DFT results

Crystal; Space group; Theory; Remark; Result; experiment
Ho2O3; C2/m; r2SCAN meta-GGA; 4f moments left out; total magnetic moment per atom 0.00 Bohr magnetons per atom; -
Be2AlB4; Immm; r2SCAN with the coupling to phonons; -; γ (r2SCAN) 3.01 mJ/(mol K²); -
B2 LaMg; -; r2SCAN+rVV10; -; volume per atom 31.1 Å3/atom; volume = 31.05 Å³/atom (diffraction)
Ba2PdO3; Immm; r2SCAN meta-GGA; -; "m*_DOS,e 1.24 m_0; effective electron mass mn* in the direction of lowest mass 0.17 m_0; electron effective mass in the heaviest direction 6.50 m_0; interband spacing to the next-higher band at the electron band edge 2.41 eV; hole DOS mass 4.08 m_0; mh* along the lightest direction 1.09 m_0"; -
KLi2F3; I4/mmm; r2SCAN+rVV10; -; total magnetic moment per atom 0.00 Bohr magnetons per atom; -
ICl; P21/c; r2SCAN+rVV10; -; "density ρ 4.04 g/cm3; E_coh per atom 1.63 eV atom⁻¹"; density = 3.86 g/cm³ (293 K, approximate)
Ba2PtCl2; P-3m1; the Wannier-Mott model (on r2SCAN's masses and permittivity); -; "Wannier exciton Bohr radius aX 2.8 Å; Wannier-Mott exciton binding energy 0.585 eV"; -
LaAuSiH; P-3m1; r2SCAN meta-GGA; -; E_f -0.77 eV atom⁻¹; -
Li3C; R-3m; r2SCAN meta-GGA; -; "density ρ 1.15 g/cm3; E_coh per atom 3.00 eV atom⁻¹; density of states at the Fermi level 0.22 per eV per atom"; -
Cs3Sb2I6Br3; R3m; r2SCAN+rVV10; -; E_f -1.12 eV atom⁻¹; -
Tl2PtAs2S6; P-3; rev-vdW-DF2; -; volume per atom 23.9 Å3/atom; -
SrPt2B2; I4/mmm; r2SCAN meta-GGA; -; E_f -0.42 eV atom⁻¹; -